Simulation summary

Crystal  Symmetry  System  Method  Result  experiment
Bi4As4O11S  Pc, No. 7  -  a fit to the RPA's screening (on r2SCAN's bands)  screening wave vector 1.29 Å⁻¹  -
Tl2Ta3NbO11  C222_1, No. 20  -  G0W0 from r2SCAN  calculated difference between the direct and fundamental G0W0 band gaps without excitonic effects 0.05 eV  -
Li7Si2  P-3m1, No. 164  spin-orbit: if heavy  DFT (r2SCAN)  electrical resistivity of a square nanowire 8 nm wide at 300 K (r2SCAN, with any SOC correction) 38.0 μΩ cm  -
NaGeNbO5  P2_1/c, No. 14  -  r2SCAN+rVV10  volume 13 Å3/atom  volume 12.87 Å³/atom (diffraction)
LuAlTeO6  P312  -  DFT (r2SCAN)  K0 174 GPa  -
Gd2S3-type yttrium sesquioxide  -  -  DFT (r2SCAN)  crystal density 5.86 g cm⁻³; E_compound − E_competing phases 101 meV atom⁻¹; atomisation energy per atom 7.12 eV/atom  Y2O3 (Ia-3): cohesive energy 7.257 eV per atom (heats of formation); Y2O3 (cubic, Mn2O3 type, Ia-3): density 5.01 g/cm³ (X-ray cell dimensions)
HgGaAlSiAs4  I-4  (103) surface  DFT (r2SCAN)  γ_surf 0.7 J m⁻²  -
B-ditantalum pentoxide  C2/c, No. 15  -  r2SCANh  calculated E_gap 4.5 eV  Ta2O5 (phase not stated): band gap 4.1 eV (approximate value)
YNbO2(SeO3)2  Cmce, No. 64  -  G0W0 from r2SCAN (with r2SCAN's spin-orbit coupling added)  calculated direct bandgap Eg,dir (G0W0 with SOC) 4.10 eV; calculated energy difference between the lowest direct and fundamental quasiparticle gaps (G₀W₀ including spin–orbit coupling) 0.02 eV  -
In2SnO5  Cmcm  -  DFT (r2SCAN)  K0 161 GPa  -
PbTi2SnO6  R3m, No. 160  -  r2SCAN with the gap of HSE06, with independent particles  thin-film extinction coefficient (k) at λ = 633 nm 0.00; real part of the film's complex refractive index at 633 nm 2.61  -
MgMo2O5  Cmcm, No. 63  -  r2SCAN+U  K0 167 GPa  -